Calculations on the (11-20) surface of Na3LiS4 in P-6m2 (10.8 Å film) with DFT (PBEsol) yield an ionisation energy of 4.19 eV.
With DFT (PBEsol), we obtain for the (11-20) face of Al1 In1 N2 in P3m1 (t_film = 9.9 Å) an ionisation energy of 5.37 eV.
When the (110) surface of GaP (F-43m) is measured, the ionisation energy is 6.01 eV ((110) face). Calculations on the (110) face of zinc-blende GaP (t_film = 7.7 Å) with HSE06@PBE yield an ionisation energy of 5.80 eV.
Calculations on a sheet of Au2SO4 in Fddd (2 layers) with r2SCAN+D3(BJ) yield an ionisation energy of 5.85 eV.
With DFT-LDA, we obtain for a sheet of Ga4Te2SeS (remark: doubtful) an ionisation energy of 5.60 eV.
Calculations on the (11-20) face of Pb2 Se1 Te1 in R-3m (t_film = 8.9 Å) with DFT-LDA yield an ionisation energy of 4.81 eV.
With HSE06 hybrid DFT, we obtain for the (11-20) face of Al1 As2 In2 Sb1 in P3m1 (t_film = 4.3 Å) an ionisation energy of 5.58 eV.
With DFT (PBEsol), we obtain for the (100) surface of ZrTiO4 in I-4m2 (7.8 Å film) an ionisation energy of 6.82 eV.
With PW91, we obtain for the (010) face of Al1 Ga2 In1 S6 in Cm (t_film = 7.4 Å) an ionisation energy of 5.21 eV.
Calculations on the (010) surface of YIn2N3 in Immm (9.6 Å film) with SCAN yield an ionisation energy of 4.13 eV.
Calculations on the (010) surface of NaNO2 in Imm2 (10.8 Å film) with DFT (PBE) yield an ionisation energy of 6.29 eV.
Calculations on the (010) face of Mg1 O2 Zn1 in C2/m (t_film = 4.5 Å) with DFT (PBEsol) yield an ionisation energy of 4.48 eV.
Calculations on a 2D sheet of Bi1 Sb1 Se3 in R3m (1L nanosheet) with HSE06 hybrid DFT (remark: doubtful) yield an ionisation energy of 5.99 eV.
With HSE06 hybrid DFT, we obtain for a (100) thin film of N2 Sc1 Y1 (~8 Å thick ({110} of the parent cubic lattice), outermost Y replaced by La) an ionisation energy of 2.70 eV.
Calculations on the (001) face of trirutile MgTa2O6 (t_film = 4.6 Å) with DFT-LDA yield an ionisation energy of 7.49 eV.
Experimentally, InP (F-43m) has an ionisation energy of 5.75 eV. Calculations on the (10-10) face of wurtzite InP (t_film = 10.8 Å) with PBEsol+D3 yield an ionisation energy of 5.26 eV.